| Compound | Space group | Case | Method | Remark | Result | expt. |
|---|---|---|---|---|---|---|
| Ca₂YSbO₆ | P2₁/c | (1 0 1̄) surface | DFT (r2SCAN) | - | surface formation energy 1.36 J/m² | - |
| BeHf₆N₄ | R3̄m | - | DFT (r2SCAN) | - | total magnetic moment per atom 0.00 μB per atom | - |
| Nb₂VC₂ | C2/c | (1 1 1̄) surface | DFT (r2SCAN) | - | electron work function 3.60 eV | - |
| Ta5Al3C | P63/mcm | (11-20) surface | DFT (r2SCAN) | - | electron work function 4.60 eV | - |
| In₂₈Ga₃AlO₄₈ | P1̄ | (1 1 1̄) surface | DFT (r2SCAN) | - | surface formation energy 1.03 J/m² | - |
| Ni₅Cu₃ | R3̄m | - | DFT (r2SCAN) | - | maximum local moment m_max 0.63 μB; saturation magnetisation μ_0M_s 0.36 T; absolute value of the spin polarization at EF 62 %; ferromagnetic stabilization energy relative to the lowest competing magnetic order 16 meV per magnetic atom | - |
| TaNi₂Al₅ | I4/mmm | (1 0 1) surface, no spin | DFT (r2SCAN) | - | surface formation energy 1.80 J/m² | - |
| U₃Fe₂Ge₇ | Cmmm | - | DFT (r2SCAN) | - | V/N 18.5 Å³/atom | volume 18.02 Å³/atom (293 K, diffraction) |
| YSb₃Se₆ | P2₁/m | - | DD-r2SCANH with spin-orbit coupling | - | smallest vertical gap relative to the band gap Eg, both from DD-r2SCANH 0.06 eV | - |
| TaMoReS₆ | P1 | - | r2SCAN+rVV10 | - | G-modulus 38 GPa; Young's modulus E 93 GPa | - |
| CeMgRh | P6̄2m | - | DFT (r2SCAN) | - | mass density 6.82 g/cc; E_compound − E_competing phases 22 meV atom⁻¹; atomization energy per atom 4.28 eV atom⁻¹; density of states at the Fermi level 1.17 per eV per atom | - |
| La₃PtSn | Pnma | neutral V_Sn center | r2SCAN+rVV10 | - | vacancy-induced Δμ_tot -0.80 μB | - |
| ordered InTe₀.₅S₀.₅ | P3m1 | - | rev-vdW-DF2 | - | formation energy per atom -0.30 eV atom⁻¹ | - |
| ErCoGa | Pnma | Hᵢ center | DFT (PBEsol) | 4f moments left out | Eb of one added H atom 0.47 eV; effective volume of one added hydrogen atom 2.0 Å^3; net spin moment change of the simulation cell after inserting one hydrogen atom 0.00 μB | - |
| Dy₂Se₂S | Immm | - | r2SCAN+rVV10 | - | mass density 6.29 g/cc; E_compound − E_competing phases 40 meV atom⁻¹ | - |
| Y6PdTe2 | Pnma | (100) surface | PET-MAD | - | MLIP molecular adsorption energy of CH₄ (MLIP-relaxed structures) -0.35 eV | - |
| Mg2Te3O8 | C2/c | - | hybrid DFT (HSE06) | - | total magnetic moment per atom 0.00 μB per atom | - |
| CaPtTeO₆ | P312 | - | DFT (r2SCAN) | - | V/N 13.1 Å³/atom | - |
| La₂Ni₄SnSb₃ | P4̄m2 | (1 1 2) surface, no spin | DFT (r2SCAN) | - | surface formation energy 0.95 J/m² | - |
| ZrVGe | P4/nmm | - | DFT (r2SCAN) | - | incompressibility 138 GPa | - |
| Ag2C6H3O4SBr·H2O | P21/c | - | r2SCAN+rVV10 | - | V/N 11.8 Å³/atom | volume 12.79 Å³/atom (295 K, diffraction) |
| calcium zinc oxysulfide (CaZnOS) | P6₃mc | N_O center | r2SCAN, against HSE06's band edges | - | donor energy level below the bottom of the conduction band 3.49 eV; deepest defect energy level (above the VBM or below the CBM, whichever is closer) 1.85 eV; acceptor level position above Ev 1.85 eV; classical capture barrier 0.93 eV; photon energy at the acceptor emission maximum 1.54 eV | - |
| beta-MgMoO4 | C2/m | start: r²SCAN | GW (G0W0 from r2SCAN) | - | calculated Eg 6.50 eV | optical gap 4.97 eV (the energy at which the edge's Urbach tails converge, from 100 to 500 K, by optical absorption, on a single crystal) |
| Zr₅Al₃ | I4/mcm | - | DFT (r2SCAN) | the magnetic order is undecided | maximum local moment m_max 0.36 μB; saturation magnetisation μ_0M_s 0.18 T; absolute value of the spin polarization at EF 31 %; ferromagnetic stabilization energy relative to the lowest competing magnetic order 0.0 meV per magnetic atom | - |